Calculated properties

According to DFT-r2SCAN, CsNb5W4Si18N36 (Cm, #8) (remark: the magnetic order is undecided) has a magnetic moment per atom of 0.02 μ_B/atom. At the r2SCAN+U level, AlWO5 (C2/c, #15) shows a magnetic moment per atom of 0.00 μ_B/atom. According to DFT-r2SCAN, FePd (P4/mmm) has a magnetic moment per atom of 1.59 μ_B/atom. In experiments on Fe0.5Pd0.5 (alloy, Fm-3m), the saturation moment per atom is 1.604 μB. At the DFT-PBEsol level, Ag2WO4 (disilver tungstate) (Fd-3m, #227) shows a magnetic moment per atom of 0.00 μ_B/atom. According to DFT-r2SCAN, MgFeSi2Te2 (C2/m, #12) (remark: the magnetic order is undecided) has a magnetic moment per atom of 0.01 μ_B/atom. At the DFT-r2SCAN level, Bi5NiPd10Te7 (Cm, #8) shows a magnetic moment per atom of 0.00 μ_B/atom. According to DFT-r2SCAN, NiIr3Si2 (P-4m2, #115) has a magnetic moment per atom of 0.00 μ_B/atom. At the DFT-r2SCAN level, K2Sc6Se6S3 (P63/mcm) shows a magnetic moment per atom of 0.00 μ_B/atom.